Calculated properties

| compound | space group | system | functional | remark | result | experiment |
|---|---|---|---|---|---|---|
| ordered W0.5Mo0.5S1.5Se0.5 | P3m1, trigonal | Cr atom occupying a W lattice site (Cr_W), 1/4 substitution | PBE | doubtful: it includes the strain energy of another functional's geometry | substitutional energy 0.73 eV | - |
| hawleyite (cadmium monosulfide) | - | neutral interstitial H (H_i), 32-atom supercell, S-rich conditions | PBEsol | - | formation enthalpy 1.68 eV | - |
| YAlO3 | Imma | - | r²SCAN | - | atomic volume 10.1 Å^3/atom | YAlO3 (P63/mmc): volume 12.34 Å³/atom (diffraction) |
| AgBiOCl2 | Cmcm | sheet, 2 layers | HSE06@PBE | doubtful: the cells may differ in a second way, such as a distortion that only some of them made, so their differences needn't come from the stated change | computed bandgap energy 2.61 eV | - |
| alpha-copper indium selenide | - | (110) face, 4.1 Å thick film | LDA | doubtful: it includes the strain energy of another functional's geometry | surface energy per unit area 0.45 J/m2 | - |
| ScInGa2O6 | R3, rhombohedral | - | GW (G₀W₀@PBEsol) | - | computed bandgap energy 4.41 eV | - |
| divanadium nitride | I41/amd, tetragonal | - | PBEsol | - | E_form -1.02 eV per atom | V2N (P-31m): formation enthalpy -264.5 kJ/mol (298 K) |
| KCaCO3F | P-6m2 | (11-20) surface, 5.2 Å film | r²SCAN | - | surface energy per unit area 0.52 J/m2 | - |
| C15 NaPt2 | Fd-3m | neutral Pt vacancy, 24-atom cell, Pt-rich | SevenNet-0 (machine-learned potential) | - | formation enthalpy 1.72 eV | - |
| Ti4Si3Ge | P2/m | neutral Si vacancy (site 2 of 3), 32-atom cell | PBEsol | - | N(E) within ~0.4 eV of EF 0.681 states/eV per atom | - |
| TiSnS4 | C2/m, monoclinic | two-dimensional crystal, 2-layer | r2SCAN+rVV10 | - | ionisation energy 6.66 eV | - |
| MnFe3 | R-3m | (11-20) surface, 7.2 Å film | PBEsol | doubtful | work function Φ 4.47 eV | - |